{"formula": "tetragonal NbTiN2", "sg": "P4/mmm", "case": "-2.4% (001) biaxial strain", "xc": "WC", "average volume per atom [Å^3/atom]": 10}
{"formula": "NbCrAlC", "sg": "P-6m2", "case": "+0.8% biaxial strain in the (11-20) plane", "xc": "r2SCAN", "average volume per atom [Å^3/atom]": 13}
{"formula": "monoclinic ordered Hf0.5Zr0.5O2", "sg": "Pc", "case": "-1.5% (001) biaxial strain", "xc": "r2SCAN", "average volume per atom [Å^3/atom]": 11}
{"formula": "Sm3Fe6Ge2", "sg": "Im-3m", "xc": "PBE", "average volume per atom [Å^3/atom]": 17}
{"formula": "NaAg2BiTe4", "sg": "I-42m", "xc": "PBE", "average volume per atom [Å^3/atom]": 38}
{"formula": "PbSnS2", "sg": "P21/m", "xc": "LDA", "average volume per atom [Å^3/atom]": 24}
{"formula": "monoclinic ordered Hf0.125Ti0.875Si0.875Ge0.125", "sg": "Pm", "xc": "PBE", "average volume per atom [Å^3/atom]": 15}
{"formula": "tetragonal AuPd6Fe", "sg": "P4/mmm", "case": "+1% (110) biaxial strain", "xc": "EAM (force field)", "average volume per atom [Å^3/atom]": 15}
{"formula": "trigonal Co5Ir5Ru2", "sg": "P3m1", "case": "-1.5% (0001) biaxial strain", "xc": "PET-OMat-S (machine-learned potential)", "average volume per atom [Å^3/atom]": 13}
{"formula": "TiO2-II", "sg": "Pbcn", "xc": "PBE", "average volume per atom [Å^3/atom]": 11, "experimental value": "TiO2 (P42/mnm): volume 10.39 Å³/atom (diffraction)"}
{"formula": "TaWO5", "sg": "Amm2", "xc": "PBEsol", "average volume per atom [Å^3/atom]": 14}
{"formula": "NaWO3", "sg": "Pm-3m", "xc": "PBE+U", "average volume per atom [Å^3/atom]": 12, "experimental value": "volume 11.41 Å³/atom (diffraction)"}
{"formula": "hexagonal NbTa2N3", "sg": "P-62m", "case": "-1.5% (0001) biaxial strain", "xc": "PBE", "average volume per atom [Å^3/atom]": 11}
{"formula": "rhombohedral OsPbAs2", "sg": "R3m", "case": "4 GPa", "xc": "PBEsol", "average volume per atom [Å^3/atom]": 24}
{"formula": "trigonal ZnCd2CaO4", "sg": "P3m1", "xc": "PBE", "average volume per atom [Å^3/atom]": 16}
{"formula": "tetragonal NiPtCo6Fe6", "sg": "P4mm", "xc": "MACE-MPA-0 (machine-learned potential)", "average volume per atom [Å^3/atom]": 12}